Computed values

Ti3Cu4Al2 [P-3m1], (11-20)-oriented surface, 6.4 Å film | PBEsol | WF 4.40 eV
CaLaRh2 [P4/mmm], neutral antisite La on the Ca sublattice, 32-atom cell, from the pure elements | HSE06 (remark: doubtful: it includes the strain energy of another functional's geometry) | defect formation energy -0.56 eV
MgCrPd6 [Pmmm], vanadium substitutional on Cr, 1 in 4 | PBEsol | near-Fermi-level density of states (DOS, window half-width ≈ 0.4 eV) 0.941 states/eV per atom | spin polarization around the Fermi energy 6.14 % | maximum local spin moment 2.765 μB
AgCuIn2S4 [I-42m], (100)-oriented surface, 5.6 Å film | r2SCAN | average nearest-neighbor distance 2.319 Å | z_max − z_min of the slab's atomic positions 6.513 Å | minimum atomic pair distance r_min 2.126 Å
RhNiZn2 [Fm-3m], (110) surface, 6.2 Å film | PBEsol+DMFT | largest long-lived d-shell local moment in the paramagnetic state 0.183 μB | largest instantaneous d-shell magnetic moment 1.022 μB | effective mass enhancement 1.504
w-BN [P63mc], Cu substitutional on B, 1 in 24 | r2SCAN | cell parameter a 2.574 Å | cell length c 4.237 Å | mean dopant–neighbour distance over the 4 closest atoms 1.821 Å | volumetric strain based on volume per atom 3.131 %
BaZrO3 [I4/mcm] | HISS (remark: doubtful) | calculated largest energy gap near the Fermi level 5.551 eV | calculated energy of the lowest unoccupied state relative to the highest occupied state 5.551 eV; vs lab value: BaZrO3 (Pm-3m): band gap = 4.97 eV (powder, 295 K, diffuse reflectance)
TaNbAu4 [Cmmm] | PET-OMat-S (machine-learned potential) | bulk elastic modulus 181 GPa
CoNi4Cu [P4/mmm] | SevenNet-l3i5 (machine-learned potential) | lowest ω_opt(Γ) (< 0 if imaginary) 101.1 cm^-1
Hf2Ta2WC5 [R-3m], neutral C-site vacancy (next to 3 Ta and 3 W), 40-atom cell, from the pure elements | HSE06 (remark: doubtful: it includes the strain energy of another functional's geometry) | defect formation energy -0.60 eV
HfTiAu10Zn8 [I4/mmm] | PBEsol | spin polarization around the Fermi energy 4.56 %
Cs2NaTiF6 [Fm-3m], neutral Cs-site vacancy, 30-atom cell, from the pure elements | SevenNet-0 (machine-learned potential) | defect formation energy 1.46 eV
In5P4As [I-4], (100) surface, 18.7 Å film | r2SCAN | average nearest-neighbor distance 2.535 Å | z_max − z_min of the slab's atomic positions 18.14 Å | minimum atomic pair distance r_min 2.236 Å
TiRhAs [P-62m], (10-10) surface, 16.7 Å film | HSE06 | calculated electronic band gap 0.00 eV
TaNb7O12 [R3] | PBEsol (remark: doubtful: the gap is so narrow that the bands may be inverted) | effective mass of electrons 2.22 m_0
Hf2VZn [P4/mmm], neutral antisite Zn on the vanadium sublattice, 32-atom cell, from the pure elements | PBEsol (remark: doubtful: the cells may be in different spin or electronic states, so their differences needn't come from the stated change) | defect formation energy -0.62 eV